{"compound": "Nb2Mo2CN3", "space_group": "P2/m, no. 10", "method": "DFT-PBEsol", "Debye temperature from elastic constants [K]": 743.2}
{"compound": "FeCo2Mg4", "space_group": "I4/mmm, no. 139", "method": "DFT-PBEsol", "remark": "without LO-TO splitting", "highest phonon wavenumber at q = 0 (without LO–TO splitting) [cm-1]": 352}
{"compound": "La3Ge", "space_group": "Pm-3m, no. 221", "system": "using the La3Sn cell parameters", "method": "DFT (LDA)", "density of states N(E) averaged over approximately E_F ± 0.2 eV [states/eV per atom]": 1.175}
{"compound": "Al4PAsSb2", "space_group": "P3m1", "method": "DFT-PBEsol", "E_f [eV atom⁻¹]": -0.25}
{"compound": "ordered Si0.75Sn0.25", "space_group": "C2/m, no. 12", "method": "hybrid DFT (HSE06)", "remark": "without LO-TO splitting", "highest phonon wavenumber at q = 0 (without LO–TO splitting) [cm-1]": 488}
{"compound": "BaSe3", "space_group": "P-42_1m, no. 113", "system": "using the BaTe3 cell parameters", "method": "hybrid DFT (HSE06)", "calculated minimum direct band gap [eV]": 1.877, "measured": "unstrained BaSe3 (P-421m): smallest direct gap = 1.7 eV (powder, optical absorption edge)"}
{"compound": "K3RbCl4F4", "space_group": "Amm2, no. 38", "method": "r²SCAN+rVV10", "volume [Å³ per atom]": 22.0}
{"compound": "CaMg2Sb2", "space_group": "C2/m", "method": "PET-OMAD-S (machine-learned potential)", "incompressibility [GPa]": 40}